Computed values

PET-MAD-S 1.6 (machine-learned potential) gives CaMgF4 (space group Pmn21) a volume of 11.1 Å³/atom.
DFT (LDA) predicts that Sn2GeS3 (space group P-3m1) has a volume of 21.4 Å³/atom.
optB88-vdW gives monoclinic InSe a volume of 28.0 Å³/atom.
MACE-MPA-0 (machine-learned potential) predicts that PbMgFeH6 (space group F-43m) (at 4 GPa) has a volume of 8.7 Å³/atom.
rev-vdW-DF2 gives SnPb4SSe4 (space group I4mm) a volume of 28.4 Å³/atom.
DFT (PBEsol) gives GeSi3O8 (space group C2) (-1.2% uniaxial strain along [010]) a volume of 14.6 Å³/atom.
DFT (LDA) predicts that HfTi3Si4 (space group Pm) (-3% biaxial strain in the (001) plane) has a volume of 14.3 Å³/atom.
DFT (r2SCAN) gives RbCa4AsO3 (space group P-6m2) (+0.8% uniaxial strain along [0001]) a volume of 24.6 Å³/atom.
DFT (PBE) predicts that Cr3Fe2Si3 (space group Ibam) has a volume of 11.5 Å³/atom.
PET-MAD-S 1.6+D3(BJ) (machine-learned potential) gives Cd2ZnS2Se (space group Imm2) (-1.2% uniaxial strain along [010]) a volume of 23.9 Å³/atom.
SCAN gives AgAl (space group P-6m2) (-1.6% biaxial strain in the (0001) plane) a volume of 15.9 Å³/atom. Measurements on unstrained AgAl (R-3m) find a volume of 17.18 Å³/atom (diffraction).
DFT (PBE) predicts that Tl3Cl2Br (space group P-6m2) has a volume of 35.8 Å³/atom.
MACE-MPA-0 (machine-learned potential) predicts that CaAl2ZrO6 (space group P4/mmm) has a volume of 10.0 Å³/atom.
DFT (PBE) predicts that HfTiGe2 (space group Amm2) (+2% biaxial strain in the (001) plane) has a volume of 18.0 Å³/atom.
PET-OMAD-S+D3(BJ) (machine-learned potential) predicts that AsCl3 (space group R-3) (at 1 GPa) has a volume of 24.0 Å³/atom.
DFT (PBEsol) predicts that RuNiAl2 (space group P4/mmm) (+2.4% uniaxial strain along [001]) has a volume of 12.7 Å³/atom.